trigonal Cd2AsI (P3m1) by DFT-PBE → second-order elastic constant C44 1.99 GPa
orthorhombic Mg6SeTe5 (Cmmm) by PET-MAD-S 1.6 (machine-learned potential) → lowest optical phonon frequency at Γ (imaginary shown as negative) -69.14 cm-1
tetragonal VNbO4 (P-421m) by DFT-PBE → net magnetic moment μ 0.33 μB/atom
orthorhombic Fe2PtCo (Pmmm) by SevenNet-l3i5 (machine-learned potential) → compression modulus 248 GPa
rhombohedral YInN2 (R-3m) by DFT-PBEsol (remark: doubtful: it includes the strain energy of another functional's geometry) → heat of formation -0.88 eV/atom
tetragonal BiOBr (P4/nmm), +2.4% biaxial strain in the (001) plane, other dimensions held by MACE-MPA-0+D3(BJ) (machine-learned potential) → E(ε) − E(0) 13.59 meV atom⁻¹, mean in-plane normal stress in the tension-positive convention 4.170 GPa
monoclinic Ni3Al4 (C2/m), -2.4% uniaxial strain parallel to [100] by DFT-PBEsol → electronic DOS in a window of about ±0.2 eV centered on the Fermi energy 0.480 states/eV per atom, E(ε) − E(0) 0.862 meV atom⁻¹, applied uniaxial stress (σ > 0 for tension) -1.019 GPa
rhombohedral Sn2Si3CGe4 (R3m) by DFT-r2SCAN (remark: doubtful) → electronic DOS in a window of about ±0.2 eV centered on the Fermi energy 0.098 states/eV per atom
cubic ordered GeTe0.75Se0.25 (Pm-3m) by SevenNet-0 (machine-learned potential) → polycrystalline shear modulus in the Voigt-Reuss-Hill approximation 36.31 GPa, Hill Young's modulus EH 91.02 GPa, second-order elastic constant C11 169.0 GPa, second-order elastic constant C12 7.81 GPa, second-order elastic constant C44 19.87 GPa, Poisson's ratio from the Hill-averaged bulk and shear moduli 0.254
orthorhombic HfWO5 (Pmn21), -0.5% uniaxial strain parallel to [100] by RPBE → theoretical minimum direct energy gap 1.043 eV
orthorhombic Hg5SSe3Te (Imm2) by Stillinger-Weber (force field) → cell volume per atom 28.5 Å^3/atom
tetragonal HfGeO4 (P-4m2), cell parameters taken from HfTiO4 by DFT-r2SCAN → theoretical Eg 1.30 eV
orthorhombic ordered Cd0.1Zn0.9 (Amm2), under 2.5 GPa by DFT-PBEsol → electronic DOS in a window of about ±0.2 eV centered on the Fermi energy 0.235 states/eV per atom
rhombohedral CuAlO2 (R3m), under 1.5 GPa by DFT-PBE → cell volume per atom 11.4 Å^3/atom [measured: CuAlO2 (R-3m) at ambient pressure: volume = 10.04 Å³/atom (diffraction)]
2H-SiC (P63mc), (10-10)-plane biaxial strain: +0.75% by DFT-PBEsol (remark: without LO-TO splitting) → top zone-centre optical mode 811 cm-1 [measured: unstrained SiC (3C (zinc blende), F-43m): highest zone-centre phonon = 797.5 cm⁻¹ (292 K, FTIR reflectance)]
tetragonal HfRuNiSi2 (I-4m2) by DFT-PBE (remark: doubtful: it includes the strain energy of another functional's geometry) → heat of formation -0.71 eV/atom